Computed values

At the HSE06 level, a neutral Ga-on-B antisite defect (Ga_B) (site 1 of 5) in Ga2B5P6Sb (space group R3m, rhombohedral) (calculated in a cell of 42 atoms) shows a computed maximum bandgap in the neighbourhood of the Fermi energy of 0.742 eV and a computed highest occupied to lowest unoccupied eigenvalue gap of 0.742 eV.
According to r²SCAN, a neutral In-on-Mg antisite (next to 4 In, 6 Mg and 2 Zn) in Mg5ZnIn2 (space group C2/m) (32-atom cell, from the pure elements) has a formation energy E_f of 0.02 eV.
At the r²SCAN level, a thin film exposing the (11-20) face of GdB2 (~8 Å thick, outermost Gd replaced by Sc) shows a workfunction of 3.66 eV.
At the PET-OMat-S+D3(BJ) (machine-learned potential) level, a freestanding sheet of HfTiSnS6 (space group Cm, monoclinic) (number of layers: 1) shows a cleavage energy Ecl of 0.38 J/m².
At the r²SCAN level, Mo substituting for Ta (Mo_Ta) in TaPt9Cu2 (space group P4/mmm, tetragonal) (substitution level 1/4) shows an a of 3.908 angstrom, a cell length c of 11.62 angstrom, an average distance from the dopant site to its 12 nearest neighbors of 2.751 angstrom and a change in cell volume per atom of -0.254 %.
At the LDA level, a neutral Zn vacancy (site 3 of 3) in Mn2Zn5Ga (space group Pbam) (32-atom cell, from the pure elements) (remark: doubtful: it includes the strain energy of another functional's geometry) shows a formation energy E_f of 2.17 eV.
At the LDA level, a (100) film of WMo (about 8 Å thick, with Ta for the outermost Mo) shows a workfunction of 4.37 eV.
At the LDA level, cubic Laves phase NbCr2 shows a density of states within about 0.4 eV of the Fermi energy of 1.171 states/eV per atom.
According to r²SCAN, Zn substituting for Co (Zn_Co) in Mg2CrCo3S8 (space group R-3m, rhombohedral) (substitution level 1/6) (remark: not the ground state) has a ΔE_sub of 0.57 eV.
At the PBEsol level, the (100) surface of Ta8Nb5 (space group P-1) (15.7 Å film) shows a computed band gap Eg of 0.00 eV.
According to SCAN, W3TaNb2Pt6 (space group C2/m) (remark: doubtful: it includes the strain energy of another functional's geometry) has an E_f of -0.56 eV per atom.
At the LDA level, a (110)-oriented surface of AuCu (space group Pm-3m, cubic) (d_slab = 4.3 Å) (remark: doubtful) shows a density of states within about 0.2 eV of the Fermi energy of 0.376 states/eV per atom.
According to HSE06, P substituting for Se in Cu2CdSnS2Se2 (space group Fmm2) (1 in 8) has a computed maximum bandgap in the neighbourhood of the Fermi energy of 0.693 eV and a computed highest occupied to lowest unoccupied eigenvalue gap of 0.000 eV.
According to SOGGA, the (11-20) surface of Sc2C (space group P-3m1) (8.2 Å film) has a density of states within about 0.2 eV of the Fermi energy of 0.845 states/eV per atom.
At the HSE06 level, a (110)-oriented surface of MgZn2O3 (space group C2221, orthorhombic) (d_slab = 8.6 Å) shows a computed band gap Eg of 2.89 eV. As measured, MgZn2O3 (alloy, P63mc) has a band gap of 3.99 eV (film, optical transmission).
At the r²SCAN+rVV10 level, the neutral S vacancy (V_S) (site 1 of 3) in PdNb2S6 (space group C2/m, monoclinic) (27-atom supercell, referenced to the pure elements) shows a formation energy E_f of 2.63 eV.